We ran AM05 on hexagonal BaSi₂ (barium disilicide) (P6/mmm, #191) and found that its V/N is 24.3 Å³/atom. Experiment gives it a volume of 26.87 Å³/atom (diffraction).
When orthorhombic TiNb₂RuN₄ (Pmm2, #25) is calculated with rVV10, the V/N is 11.4 Å³/atom.
We ran PET-MAD-S 1.6 (machine-learned potential) on Hf2WB2 (P4/mbm) and found that its bulk modulus K is 195 GPa.
When monoclinic SbS₂ (C2/m, #12) (+1% biaxial strain parallel to (001), zero out-of-plane strain) is calculated with optB86b-vdW, the calculated energy band gap is 0.70 eV.
When triclinic TeSe₃O (P1, #1) is calculated with AM05, the conduction-band effective mass is 1.07 mₑ.
When trigonal Y₃AsS₂ (P3̄m1, #164) (same cell size and shape as Sc₃AsS₂) is calculated with r2SCAN, the phonon-limited in-plane resistivity ρab at 300 K is 13.76 μΩ cm, the c-axis electron-phonon resistivity at 300 K is 15.39 μΩ cm, the λ is 0.340 and the electron mean free path (EMFP) at 300 K is 10.47 nm.
We ran rMS-RPBEl on hexagonal Sc₂Te (P6₃/mmc, #194) and found that its formation enthalpy is -0.66 eV per atom.
When monoclinic Sb₄S₅ (P2₁, #4) (P = 2 GPa) is calculated with MACE-MPA-0+D3(BJ) (machine-learned potential) (remark: doubtful: it relaxed to a cell whose proportions differ from the given one's by over 8%), the lowest zone-center optical phonon frequency (negative if imaginary) is 29.58 cm-1.